r2SCAN+rVV10 predicts that orthorhombic CdSnS2 [Amm2] has a V/N of 22.6 Å³ per atom.
rMS-RPBEl predicts that tetragonal Fe5Ga2Al [I4/mmm] (spin-paired calculation) has a V/N of 11.3 Å³ per atom.
MACE-MPA-0 (machine-learned potential) predicts that V3PdN [Pm-3m] has a V/N of 12.2 Å³ per atom.
r2SCAN predicts that monoclinic yttrium oxyorthogermanate [C2/c] has a V/N of 14.1 Å³ per atom. Experiment gives Y2GeO5 (C2/c) a volume of 14.09 Å³/atom (300 K, diffraction).